First-principles data

formula & space group & system & observed & theory & remark & result \\
\hline
LiSrBO$_{3}$ & P2$_{1}$/c, #14 & - & volume = 11.64 Å³/atom (diffraction) & vdW-DF2 & - & volume 12.4 Å³ per atom \\
1T-TiSe2 & P-3m1 & - & volume = 21.60 Å³/atom (diffraction) & MS2 & - & volume 23.1 Å³ per atom \\
Ba$_{2}$TbNbO$_{6}$ & I4/m, #87 & - & - & PBE0 & of the electrons alone, at long wavelengths & refractive index 2.05; birefringence 0.0128 \\
FeCr2O4 & Fd-3m & - & formation enthalpy = -1446.4 kJ/mol (spinel, 298 K) & revPBE+D3 & D3 may have made this false & energy of formation -1.65 eV per atom \\
Tl$_{2}$CdSnSe$_{4}$ & I-42m, #121 & - & - & r2SCAN0 & - & energy of formation -0.62 eV per atom \\
B2 IrAl & - & - & a = 2.977 Å (B2) & LDA & - & lattice constant a 2.969 Å \\
Ca$_{12}$Al$_{14}$O$_{33}$ (C12A7) & I-4, #82 & - & - & HSE06 & - & highest phonon at Γ with LO-TO splitting 935 cm⁻¹ \\
triclinic CuWO4 & P-1 & - & a = 4.709, b = 5.845, c = 4.884 Å (triclinic cuproscheelite, powder x-ray diffraction, on the paper's own axes) & PBE0 & - & lattice constant a 4.787 Å; lattice constant b 4.874 Å; lattice constant c 5.937 Å; cell angle α 87.57 degrees; cell angle β 80.60 degrees; cell angle γ 86.32 degrees \\
corundum-type Mg$_{4}$Ta$_{2}$O$_{9}$ & - & - & - & revTPSS & - & energy of formation -2.85 eV per atom \\
fluorite ceria & - & - & zone-centre TO phonon = 275 cm⁻¹ (fluorite) & optB88-vdW & - & TO phonon at Γ 270 cm⁻¹ \\
delta-titanium hydride & Fm-3m, #225 & - & - & r2SCANh & - & net moment 0.11 μB per atom \\
cristobalite-like boron phosphate & - & geometry: r2SCAN & - & TASK & - & calculated least direct gap 10.44 eV \\
BaHo$_{2}$CuO$_{5}$ & Pnma, #62 & - & - & HSE06+D3 & 4f levels left out & calculated band gap 3.80 eV \\
zinc-blende ZnS & F-43m & - & zone-centre LO phonon = 350 cm⁻¹ (zincblende) & r2SCAN+D4 & - & highest phonon at Γ with LO-TO splitting 346 cm⁻¹; LO phonon at Γ 346 cm⁻¹ \\
rock-salt lanthanum phosphide & - & - & formation enthalpy = -72.2 kcal/mol (NaCl type) & PBE0 & - & energy of formation -1.83 eV per atom \\
rock-salt CaTe & Fm-3m & on the r2SCAN+rVV10 structure & - & PBE0 & - & calculated least direct gap 4.19 eV \\